First-principles data

Compound  Space group  Case  Theory  Remark  Result  experiment
tetragonal ZrAu2  I4/mmm  -  r2SCAN+rVV10  -  density of states within about 0.2 eV of the Fermi level 0.538 states/eV per atom; mean Fermi velocity 2.599 10⁵ m/s  -
trigonal Cu2Al7  P-31m  in the Ag2Al7 lattice  r2SCAN meta-GGA  -  resistivity from phonons at 300 K (along c) 8.309 μΩ cm; electrons' mean free path at 300 K 10.61 nm  -
tetragonal RuTiAl  I4mm  -  DFT-LDA  doubtful  volume 14.2 Å³ per atom  -
rhombohedral CdAl4P4Se  R3m  -  M08-HX  -  calculated smallest direct gap 5.294 eV  -
orthorhombic Ca2CuO3  Immm  (100) biaxial strain, ε = -2%  r2SCAN meta-GGA  without LO-TO splitting  top optical phonon 735 cm⁻¹  unstrained Ca2CuO3 (Immm): highest zone-centre phonon = 670 cm⁻¹ (powder, FTIR transmission)
trigonal Mg6Te5S  P31m  -  r2SCAN meta-GGA  -  volume 31.6 Å³ per atom  -
monoclinic In2B5N4As3  Cm  -  r2SCAN meta-GGA  -  mean distance from the B site to its first shell of neighbours 1.576 Å  -
monoclinic InGaAsP  Cc  -  DFT (PBEsol)  -  energy of mixing from InGaP2 and InGaAs2 in the I-42d structure 2.947 meV/atom  -
orthorhombic Sr2Ru4Si3Ge  Amm2  pressure: 5 GPa  MACE-MPA-0 (machine-learned potential)  -  lowest optical phonon at the zone centre (negative if imaginary) 103.6 cm⁻¹  -
orthorhombic Li3ClI2  Imm2  (001) biaxial strain, ε = -1.5%  WC  -  volume 27.7 Å³ per atom  -
cubic RuCu3  Pm-3m  -  r2SCAN+rVV10  -  calculated band gap 0.00 eV  -
rhombohedral NiMn  R-3m  -  r2SCAN meta-GGA  without LO-TO splitting  top optical phonon 275 cm⁻¹  -
tetragonal LaCoGe3  I4mm  -  r2SCAN meta-GGA  -  volume 18.6 Å³ per atom  volume = 18.67 Å³/atom (diffraction)
LiRuF6  P312  +2% biaxial strain in the (11-20) plane  r2SCAN meta-GGA  -  volume 12.1 Å³ per atom  -
trigonal CaCdO2  P3121  -  SCAN+rVV10  -  volume 16.2 Å³ per atom  -
cubic Gd3ScO  Pm-3m  -  DFT-LDA  not the ground state  density of states within about 0.2 eV of the Fermi level 1.098 states/eV per atom; spin polarisation near the Fermi level -29.73 %; largest spin moment on one atom 6.935 μB  -
Nb2Mn  I4/mmm  -  r2SCAN+rVV10  -  density of states within about 0.2 eV of the Fermi level 0.477 states/eV per atom; mean Fermi velocity 5.956 10⁵ m/s  -
SrMoF6  P312  -0.8% biaxial strain in the (11-20) plane  HLE17  -  largest spin moment on one atom 1.785 μB  -
orthorhombic Sr3CaAu4Sb4  Fmm2  -  r2SCAN meta-GGA  -  density 7.768 g/cm³; mean distance to the nearest neighbour 2.949 Å; lattice constant a 8.991 Å; lattice constant b 9.308 Å; lattice constant c 16.12 Å; mean distance from Sr to its 12 nearest neighbours 3.506 Å  -
tetragonal FePtP  P4/nmm  -  SevenNet-l3i5 (machine-learned potential)  -  lowest optical phonon at the zone centre (negative if imaginary) 58.06 cm⁻¹  -
rhombohedral GaAl4P5  R3m  -  DFT (PBEsol)  -  energy of formation -0.54 eV per atom  -
orthorhombic NbMo3CN  Imm2  -  SevenNet-0 (machine-learned potential)  -  volume 12.9 Å³ per atom  -
rhombohedral In2TeS  R3m  -  DFT (PBEsol)  -  energy of formation -0.34 eV per atom  -
trigonal AlSnTe3  P-31m  (0001) biaxial strain, ε = +1%  rVV10  -  lowest optical phonon at the zone centre (negative if imaginary) 21.60 cm⁻¹  -